Simulation summary

chalcopyrite CdGeAs<sub>2</sub> was studied in r²SCAN+D3, where its mean atomic volume equals 24.9 Å³ per atom. Within GGA-PBEsol, AlNb<sub>4</sub>C<sub>3</sub> MAX phase is found to have a cell parameter a of 3.121 Å and a lattice parameter c of 24.132 Å. Experimentally, it has a = 3.12, c = 24.12 Å (MAX phase). tetragonal Ni<sub>3</sub>P was studied in B3LYP, where its magnetic moment equals 0.00 μ_B/atom. Within SCAN, stannite Cu2CdSnSe4 [I-42m] is found to have a mean atomic volume of 24.4 Å³ per atom. When it is measured, the volume is 24.26 Å³/atom (diffraction). Within r²SCAN0, NdB<sub>6</sub> [Pm-3m, #221] is found to have a stiffness matrix element C33 of 501 GPa, a stiffness matrix element C44 of 70.9 GPa and a stiffness matrix element C66 of 70.9 GPa. Measurements on it find a C44 of 59 GPa (single crystal, 200 K, ultrasonic). Within rev-vdW-DF2, K<sub>2</sub>MgC<sub>2</sub>O<sub>6</sub> [R-3m, #166] is found to have a cell parameter a of 5.177 Å and a lattice parameter c of 17.125 Å. In the lab, K2MgC2O6 (R-3m) shows a = 5.155, c = 17.31 Å (298 K, synchrotron powder XRD). Within QSGW with the vertex, defect chalcopyrite Ga<sub>2</sub>ZnS<sub>4</sub> (geometry: r2SCAN) is found to have a calculated direct gap E<sub>g</sub>^dir of 4.12 eV. ReB<sub>4</sub> [P6<sub>3</sub>/mmc, #194] was studied in PBE+D3, where its bulk modulus equals 324 GPa. Bi2Fe4O9 [Pbam] was studied in rVV10, where its spin magnetic moment of Fe equals 3.44 μB and its spin magnetic moment of O equals 0.32 μB. As measured, it has an ordered moment of 3.52 μB (single crystal, for Fe, 15 K, single-crystal neutron diffraction). zinc-blende AlP was studied in HSE, where its cell parameter a equals 5.479 Å. Measurements on AlP (F-43m) find a = 5.43 Å (zincblende (B3)). tetragonal WSi2 [I4/mmm] was studied in OFR2, where its mean atomic volume equals 13.4 Å³ per atom. In the lab, it shows a volume of 13.48 Å³/atom (diffraction). phenacite (Be<sub>2</sub>SiO<sub>4</sub>) was studied in HSE, where its bulk modulus equals 191 GPa. Experimentally, it has a bulk modulus of 201 GPa (phenakite, single crystal, isothermal, single-crystal XRD compression). MoAg<sub>2</sub>I<sub>4</sub>O<sub>14</sub> [C2/c, #15] (geometry: r2SCAN) was studied in HSE, where its calculated band gap equals 3.18 eV. antifluorite K2O [Fm-3m] was studied in r²SCAN+rVV10, where its cell parameter a equals 6.323 Å. When it is measured, a = 6.44 Å (fluorite, X-ray diffraction). β-UO3 [P21] was studied in GGA-PBE, where its mean atomic volume equals 15.9 Å³ per atom. Measurements on UO3 (Pm-3m) find a volume of 18.06 Å³/atom (diffraction). SnTi<sub>2</sub>C MAX phase was studied in r²SCAN+D3, where its mean atomic volume equals 14.6 Å³ per atom. rock-salt LiBr was studied in HSE06+D3, where its mean atomic volume equals 19.0 Å³ per atom. Measurements on LiBr (Fm-3m) find a volume of 20.81 Å³/atom (diffraction). Pb<sub>3</sub>Sc<sub>5</sub> [P6<sub>3</sub>/mcm, #193] was studied in r²SCAN+D3, where its magnetic moment equals 0.05 μ_B/atom. cubic BAs [F-43m, #216] was studied in PET-MAD, harmonic, on a structure that the potential relaxed and DFT didn't (remark: without LO-TO splitting), where its highest optical phonon frequency at Γ equals 676 cm⁻¹. Experimentally, BAs (F-43m) has a highest zone-centre phonon of 698 cm⁻¹ (zinc blende, single crystal, 294 K, Raman spectroscopy). Sr<sub>4</sub>V<sub>2</sub>O<sub>21</sub>Se<sub>6</sub> [Fdd2, #43] was studied in rVV10, where its mean atomic volume equals 15.1 Å³ per atom. When it is measured, the volume is 14.90 Å³/atom (296 K, diffraction). Within rev-vdW-DF2, Cu<sub>3</sub>Ba<sub>2</sub>O<sub>4</sub>Cl<sub>2</sub> [I4/mmm, #139] is found to have a cell parameter a of 5.532 Å and a lattice parameter c of 13.891 Å. When Cu3Ba2O4Cl2 (I4/mmm) is measured, a = 5.517, c = 13.808 Å (diffraction). Within LAK, 9R-RuBaO<sub>3</sub> is found to have a formation energy per atom of -2.11 eV per atom. Within CAM-B3LYP, Na<sub>2</sub>Zn<sub>3</sub>Se<sub>4</sub>O<sub>12</sub> [C2/c, #15] (geometry: r2SCAN) is found to have a calculated direct gap E<sub>g</sub>^dir of 8.38 eV. inyoite (CaB<sub>3</sub>O<sub>3</sub>(OH)<sub>5</sub>·4H<sub>2</sub>O) was studied in rev-vdW-DF2 (remark: it relaxed far from the starting structure), where its G (polycrystalline average) equals 16.3 GPa, its isotropic Young's modulus equals 42.1 GPa, its Poisson's ratio (polycrystalline average) equals 0.293, its stiffness matrix element C11 equals 64.4 GPa, its stiffness matrix element C12 equals 20.0 GPa and its stiffness matrix element C13 equals 19.3 GPa.